crystal & symmetry & system & theory & theoretical band gap [eV] & experimental value \\
\hline
cubic ordered Mg0.25Hg0.75Se & P-43m & - & HSE06 & 0.73 & - \\
hexagonal AuInO2 & P6_3/mmc & - & r2SCAN & 0.30 & - \\
tavorite-type iron fluorosulfate & C2/c & - & r²SCAN+U & 2.73 & - \\
hexagonal lanthanum oxysulfide & - & - & an optimally tuned hybrid with spin-orbit coupling & 4.75 & - \\
monoclinic ZnBe2S3 & Cc & - & TASK & 4.36 & - \\
rhombohedral BiInSe3 & R3m & - & G0W0 with spin-orbit coupling & 0.74 & BiInSe3 (alloy, R-3m): band gap = 0.85 eV (film, optical) \\
rhombohedral GaSi2P & R3m & - & an optimally tuned hybrid with spin-orbit coupling & 1.50 & - \\
monoclinic As2Se2S & C2/m & - & HSE06+D3 & 1.11 & As2Se2S (amorphous): optical gap = 1.94 eV \\
Zn5In2S8 & I-4m2 & - & HSE06 & 2.64 & Zn5In2S8 (hexagonal): band gap = 2.84 eV \\
tetragonal Zn2SiS4 & I-42m & - & DD-RSH-CAM with spin-orbit coupling & 4.84 & - \\
triclinic In5SnSb3Te & P1 & - & HSE06 & 0.31 & - \\
tetragonal cadmium diarsenide (CdAs2) & I4_122 & start: r²SCAN & GW (G₀W₀@r²SCAN) & 0.84 & band gap = 1.0 eV (approximate value, crystalline) \\